Computed values

[r²SCAN] ordered PbSe0.5S0.5, sheet: hole effective mass m_h* harmonically averaged over directions = 0.171 m_0
[GGA-PBEsol] ordered Ta0.5Nb0.5C(11-20) surface (R-3m, rhombohedral), 6.3 Å film: DOS within ~0.2 eV of E_F = 0.442 states/eV per atom
[PET-OMat-S (machine-learned potential)] ZnCo2Fe(110) surface (P4/mmm, tetragonal), 8.1 Å film: surface energy γ = 2.01 J m⁻²
[GGA-PBE] ordered Mg0.25Zn0.75O (Pm-3m, cubic): cell parameter a = 4.319 Å
[revTPSS] Sn4ZnMgO10 (Amm2, orthorhombic), N on the O site (next to 3 Sn and 1 Zn), 10% N: calculated maximum bandgap in the neighbourhood of the Fermi energy = 0.685 eV, calculated ε(lowest unoccupied) − ε(highest occupied) = 0.685 eV
[DFT-LDA] Cu2Sb-type AlMnGe(100) surface (P4/nmm, tetragonal), 9.6 Å film: DOS within ~0.2 eV of E_F = 0.558 states/eV per atom, spin polarization P close to the Fermi level = -13.79 %, largest atomic spin magnetic moment = 3.022 μB
[GGA-PBEsol] HfO2, (001) film, about 10 Å thick: EA = 2.41 eV
[GGA-PBE] In5AlP5As (P1, triclinic): mean separation ⟨d⟩ between aluminum and its 4 closest neighbors = 2.429 Å
[GGA-PBE] In3ScY2N6 (Pm, monoclinic): average volume per atom = 15.6 A^3/atom
[HSE06@PBE] ordered GaSe0.5S0.5 (P3m1, trigonal), sheet, 3 layers (remark: doubtful): IP = 6.33 eV
[GGA-PBEsol] alpha-ZrSi (Pnma), (100) surface, 10.4 Å film: average nearest-neighbor distance ⟨d_NN⟩ = 2.558 Å, z_max − z_min of the slab's atomic positions = 8.833 Å, shortest nearest-neighbor distance = 2.426 Å
[LAK] CuPt-ordered In0.5Al0.5P(11-20) surface (R3m, rhombohedral), 6.1 Å film: calculated E_g (direct) = 1.036 eV; vs measured: In0.5Al0.5P (zincblende random alloy, F-43m): smallest direct gap = 2.6 eV (film, low-temperature optical absorption)
[r²SCAN] BiSb7 (R3m, rhombohedral), neutral vacant Sb site (site 2 of 3), 32-atom cell, Sb-rich (remark: doubtful): defect formation energy = 1.70 eV
[DFT-LDA] alpha-quartz SiO2 (remark: doubtful: it includes the strain energy of another functional's geometry): formation energy = -3.04 eV/atom; vs measured: formation enthalpy = -910.7 kJ/mol (low quartz (α), 298 K)
[PET-OMat-S (machine-learned potential)] MoTiS2Se2 (P3m1, trigonal), neutral Se antisite on the S site (next to 3 Mo), 24-atom cell, from the pure elements (remark: doubtful: it includes the strain energy of another functional's geometry): defect formation energy = 0.18 eV
[PBE+D3(BJ)] Al2MgH8 (P-3m1, trigonal) (remark: doubtful): unit-cell parameter c = 5.670 Å; vs measured: a = 5.195, c = 5.854 Å (trigonal)
[GGA-PBE] MgSiO3 (C2/m, monoclinic): isotropic aggregate V_S = 4.905 km s⁻¹, Debye temperature from elastic constants = 741.3 K; vs measured: MgSiO3 (perovskite, Pnma): transverse speed of sound = 6.69 km/s (298 K, isotropic average); MgSiO3 (phase not stated): Debye temperature = 710 K
[HSE06@PBE] AgSrSF(100) surface (P4/nmm, tetragonal), 4.0 Å film: EA = 3.11 eV
[r²SCAN] SnSSe(110) surface (Imma, orthorhombic), 10.6 Å film: average nearest-neighbor distance ⟨d_NN⟩ = 2.571 Å, z_max − z_min of the slab's atomic positions = 8.796 Å, shortest nearest-neighbor distance = 2.479 Å
[GGA-PBEsol] AlGa2NAs2 (Imm2, orthorhombic): calculated bandgap = 0.00 eV
[GGA-PBE] MoPt2-type Ni2V(001) surface, 3.8 Å film (remark: doubtful: it includes the strain energy of another functional's geometry): surface energy γ = 2.66 J m⁻²
[PBE+D3(BJ)] GaGeTe (R-3m, rhombohedral): cell parameter a = 4.070 Å, unit-cell parameter c = 34.61 Å, mass density = 5.418 g/cm^3, average nearest-neighbor distance ⟨d_NN⟩ = 2.521 Å, mean layer spacing = 11.54 Å; vs measured: a = 4.048, c = 34.734 Å (alpha, trigonal layered, 300 K, powder XRD), density = 5.46 g/cm³ (rhombohedral, calculated from lattice parameters, X-ray)
[GGA-PBEsol] CoRh (P-6m2, hexagonal): magnetization M = 1.16 μB/atom
[rev-vdW-DF2] ordered Sn0.5Ge0.5S (Pmc2_1, orthorhombic), sheet, 1 layer (remark: doubtful): EA = 3.71 eV